Formula	Symmetry	System	Functional	Remark	Result	observed
InN (indium(III) nitride)	F-43m, cubic	-	r2SCAN meta-GGA	-	lattice constant a 5.004 Å; density 6.828 g/cm³; mean distance to the nearest neighbour 2.167 Å; shortest distance from In to its first shell of neighbours 2.167 Å; longest distance from In to its first shell of neighbours 2.167 Å	a = 4.98 Å (cubic, 300 K), density 6.97 g/cm³ (cubic, X-ray)
YAlF6	Fm-3m	-	r2SCAN meta-GGA	-	lattice constant a 7.950 Å; density 3.039 g/cm³; mean distance to the nearest neighbour 1.850 Å; shortest distance from Al to its first shell of neighbours 1.805 Å; longest distance from Al to its first shell of neighbours 1.805 Å	-
Hg<sub>4</sub>ZnSe<sub>2</sub>Te<sub>3</sub>	R3m, rhombohedral	-	r2SCAN meta-GGA	-	lattice constant a 4.467 Å; lattice constant c 55.02 Å; density 7.381 g/cm³; mean distance to the nearest neighbour 2.715 Å	-
SiO<sub>2</sub> (silicon dioxide)	C222<sub>1</sub>, orthorhombic	-	r2SCAN meta-GGA	-	lattice constant a 4.937 Å; lattice constant b 8.819 Å; lattice constant c 8.216 Å; density 2.231 g/cm³; mean distance to the nearest neighbour 1.607 Å; shortest distance from O to its first shell of neighbours 1.602 Å	a = 5.034, b = 8.755, c = 8.212 Å (diffraction, on the paper's own axes), density 2.26 g/cm³ (α-tridymite, natural mineral)
Heusler ScCu2Ga	Fm-3m	-	r2SCAN meta-GGA	-	lattice constant a 6.132 Å; density 6.966 g/cm³; mean distance to the nearest neighbour 2.655 Å	a = 6.158 Å (diffraction)
Sc<sub>2</sub>PBi	P6<sub>3</sub>/mmc, hexagonal	under 2 GPa	r2SCAN meta-GGA	-	lattice constant a 3.884 Å; lattice constant c 13.53 Å; density 6.200 g/cm³; mean distance to the nearest neighbour 2.735 Å; shortest distance from Bi to its first shell of neighbours 2.980 Å; longest distance from Bi to its first shell of neighbours 2.980 Å	-
rhombohedral BiAlO3	R3c	-	r2SCAN meta-GGA	-	lattice constant a 5.369 Å; lattice constant c 13.32 Å; density 8.504 g/cm³; mean distance to the nearest neighbour 1.961 Å	a = 5.375, c = 13.391 Å (powder), density 8.201 g/cm³ (perovskite, from unit-cell volume)
ZrSeTe	C2/m, monoclinic	-	r2SCAN+rVV10	-	lattice constant a 14.50 Å; lattice constant b 3.895 Å; lattice constant c 6.733 Å; density 5.769 g/cm³; mean distance to the nearest neighbour 2.756 Å; β of the conventional cell 115.6 °	-
Cu<sub>2</sub>HgSiSeTe<sub>3</sub>	Cm, monoclinic	uniaxial strain ∥ [100]: -2.4%	r2SCAN meta-GGA	-	lattice constant a 8.352 Å; lattice constant b 8.579 Å; lattice constant c 7.176 Å; density 6.439 g/cm³; mean distance to the nearest neighbour 2.485 Å; shortest distance from Cu to its first shell of neighbours 2.420 Å	-
β-beryllia	-	(110) biaxial strain, ε = -1%	r2SCAN meta-GGA	-	lattice constant a 4.601 Å; lattice constant c 2.659 Å; density 2.952 g/cm³; mean distance to the nearest neighbour 1.604 Å; shortest distance from O to its first shell of neighbours 1.600 Å; longest distance from O to its first shell of neighbours 1.668 Å	unstrained BeO (P42/mnm): a = 4.75, c = 2.47 Å (diffraction); unstrained BeO (beta, tetragonal, P42/mnm): density 2.69 g/cm³
Mg<sub>2</sub>Cd<sub>3</sub>Se<sub>2</sub>Te<sub>3</sub>	Imm2, orthorhombic	-	r2SCAN meta-GGA	-	lattice constant a 4.493 Å; lattice constant b 4.498 Å; lattice constant c 31.53 Å; density 4.830 g/cm³; mean distance to the nearest neighbour 2.713 Å; shortest distance from Mg to its first shell of neighbours 2.612 Å	-
O (oxygen)	Cmcm, orthorhombic	under 3 GPa	r2SCAN+D3(BJ)	doubtful	lattice constant a 7.101 Å; mean distance to the nearest neighbour 1.202 Å; shortest distance from O to its first shell of neighbours 1.202 Å; longest distance from O to its first shell of neighbours 1.202 Å; change in volume -11.88 %	-
CaTe (calcium telluride)	F-43m, cubic	-	r2SCAN meta-GGA	-	lattice constant a 7.090 Å; density 3.124 g/cm³; mean distance to the nearest neighbour 3.070 Å; mean distance from Ca to its 4 nearest neighbours 3.070 Å	CaTe (B1, Fm-3m): density 4.33 g/cm³
WPt3	Pmmm	-	r2SCAN meta-GGA	-	lattice constant a 2.777 Å; lattice constant b 3.971 Å; lattice constant c 5.524 Å; density 20.96 g/cm³; mean distance to the nearest neighbour 2.716 Å	-
W<sub>3</sub>MoS<sub>4</sub>Te<sub>4</sub>	P3m1, trigonal	(0001) biaxial strain, ε = -2%	r2SCAN+D3(BJ)	-	lattice constant a 3.272 Å; lattice constant c 26.85 Å; density 8.579 g/cm³; mean distance to the nearest neighbour 2.531 Å; shortest distance from S to its first shell of neighbours 2.407 Å; longest distance from S to its first shell of neighbours 2.429 Å	-
In2Ga2N3As	Pmm2	+2.4% biaxial strain in the (010) plane	r2SCAN meta-GGA	-	lattice constant a 3.563 Å; lattice constant b 3.551 Å; lattice constant c 10.36 Å; density 6.159 g/cm³; mean distance to the nearest neighbour 2.125 Å; shortest distance from N to its first shell of neighbours 2.033 Å	-